{"formula": "B6 O13 Zn4", "sg": "I-43m", "xc": "r2SCAN+rVV10", "density [g/cm³]": 4.30, "energy above competing phases [meV/atom]": -50, "cohesive energy [eV/atom]": 5.90}
{"formula": "potassium platinum oxide (K3PtO4)", "sg": "Pnnm", "case": "(101) facet", "xc": "r2SCAN meta-GGA", "remark": "perhaps lowered by a distortion", "surface energy [J/m2]": 0.26}
{"formula": "Mg15ZnO16", "sg": "F-43m", "case": "(100) surface", "xc": "r2SCAN meta-GGA", "remark": "perhaps lowered by a distortion", "surface energy [J/m2]": 0.76}
{"formula": "thorium nickel germanide (ThNiGe)", "sg": "P6_3/mmc", "xc": "r2SCAN meta-GGA", "density [g/cm³]": 10.04, "energy above competing phases [meV/atom]": 6, "cohesive energy [eV/atom]": 5.63, "states at Fermi level [per eV per atom]": 0.40}
{"formula": "scandium hafnium nitride (ScHf6N8)", "sg": "Fm-3m", "case": "(100) facet", "xc": "r2SCAN meta-GGA", "adsorption energy of whole H2 in r2SCAN [eV]": -0.19}
{"formula": "Ba1 K1 Si1 Te3", "sg": "C2/m", "xc": "HSE06 hybrid DFT", "computed least direct gap [eV]": 2.71, "computed band gap with spin-orbit coupling [eV]": 2.59}
{"formula": "potassium zirconium selenide (KZr5Se6)", "sg": "P-6m2", "xc": "r2SCAN meta-GGA", "volume [Å³/atom]": 21.6}
{"formula": "magnesium nickel tantalum oxide (Mg2Ni2Ta2O9)", "sg": "P3c1", "xc": "r2SCAN+U", "bulk modulus [GPa]": 177}
{"formula": "lithium bismuthate", "sg": "R3c", "xc": "r2SCAN meta-GGA", "net moment [μB/atom]": 0.00}
{"formula": "Al1 Ge1 Nb3 Si2 Zr2(101) slab", "sg": "Pnma", "xc": "r2SCAN meta-GGA", "remark": "on (101), C next to Nb and Zr, H to Al and Nb", "energy of CH4's fragments side by side in r2SCAN [eV]": -0.90}
{"formula": "Be1 Li1 N4 P1 Sn1", "sg": "I-4", "xc": "r2SCAN meta-GGA", "computed band gap [eV]": 3.14}
{"formula": "Ba1 Bi1 O6 Pb1 Sb1", "sg": "P2_1", "xc": "r2SCAN meta-GGA", "density [g/cm³]": 8.08, "cohesive energy [eV/atom]": 4.48}
{"formula": "Ni2Ga2Ge", "sg": "P-3m1", "xc": "r2SCAN meta-GGA", "volume [Å³/atom]": 13.8}
{"formula": "scandium vanadium carbide (Sc4V6C9)", "sg": "C2/m", "xc": "r2SCAN meta-GGA", "volume [Å³/atom]": 10.6}
{"formula": "Be2 Bi2 Si2 Zr3", "sg": "P-3m1", "xc": "r2SCAN meta-GGA", "volume [Å³/atom]": 20.4}
{"formula": "cesium potassium tin chloride (CsK3Sn2Cl8)", "sg": "P1", "xc": "r2SCAN+rVV10", "net moment [μB/atom]": 0.00}
{"formula": "palladium niobium sulfide (PdNb9S16)", "sg": "P-3m1", "xc": "r2SCAN meta-GGA", "remark": "the magnetic order is undecided", "net moment [μB/atom]": 0.00}
{"formula": "Cd1 Mg1 P4 Si2", "sg": "I-4", "xc": "r2SCAN meta-GGA", "energy of formation [eV/atom]": -0.41}
{"formula": "actinium tungsten nitride (AcWN3)", "sg": "P4_1", "case": "non-spin-polarized", "xc": "HSE06 hybrid DFT", "volume [Å³/atom]": 13.4}
{"formula": "Ni2IrPt2 intermetallic", "sg": "I4mm", "xc": "r2SCAN meta-GGA", "net moment [μB/atom]": 0.00}
{"formula": "Sb8 Te3", "sg": "R-3m", "xc": "r2SCAN+D4", "shear modulus [GPa]": 12, "Young's modulus [GPa]": 32}
{"formula": "HfZr2N4", "sg": "Cmcm", "xc": "HSE06 hybrid DFT", "computed band gap [eV]": 0.75}
{"formula": "Li12Mg3Hf2Zr7N18", "sg": "Cm", "xc": "HSE06 hybrid DFT", "computed band gap [eV]": 2.87}
{"formula": "titanium iridium tin oxide (Ti6IrSnO)", "sg": "Pmn2_1", "case": "(010) facet", "xc": "GGA-PBEsol", "surface energy [J/m2]": 1.95}
{"formula": "SrRhGa4 intermetallic", "sg": "Pmma", "xc": "r2SCAN meta-GGA", "net moment [μB/atom]": 0.00}
{"formula": "KHf2N3", "sg": "I4/mmm", "case": "(101) surface", "xc": "GGA-PBEsol", "remark": "may be polar", "surface energy [J/m2]": 1.53}
{"formula": "CoNi9", "sg": "Cmcm", "case": "(010) surface", "xc": "r2SCAN meta-GGA", "remark": "on the second side of (010), next to Ni", "barrier to splitting gaseous H2O in r2SCAN [eV]": 0.23, "barrier to splitting adsorbed H2O in r2SCAN [eV]": 0.77, "transition-state energy for splitting H2O in r2SCAN [eV]": 0.23, "energy of H2O's fragments side by side in r2SCAN [eV]": -0.74}
{"formula": "O6 P4 S1", "sg": "P2_1/c", "xc": "r2SCAN+rVV10", "net moment [μB/atom]": 0.00}
{"formula": "inverse perovskite Sr3GeO", "sg": "Pnma", "xc": "HSE06 hybrid DFT", "computed band gap [eV]": 0.75}
{"formula": "strontium lanthanum aluminum oxide (Sr2LaAlO5)", "sg": "P2_1/c", "xc": "an estimate of Ce³⁺'s light (PBEsol ΔSCF and a learned potential's force constants, scaled to measurement)", "estimated energy of Ce³⁺'s 5d-4f emission [eV]": 2.69}
{"formula": "AgIn5Hf2(BO3)8", "sg": "P63/m", "xc": "r2SCAN meta-GGA", "density [g/cm³]": 5.80, "energy above competing phases [meV/atom]": 22, "cohesive energy [eV/atom]": 6.10}
{"formula": "barium titanium nitride (BaTiN2)", "sg": "P2_1/c", "case": "(100) facet", "xc": "r2SCAN meta-GGA", "ionization energy [eV]": 2.07}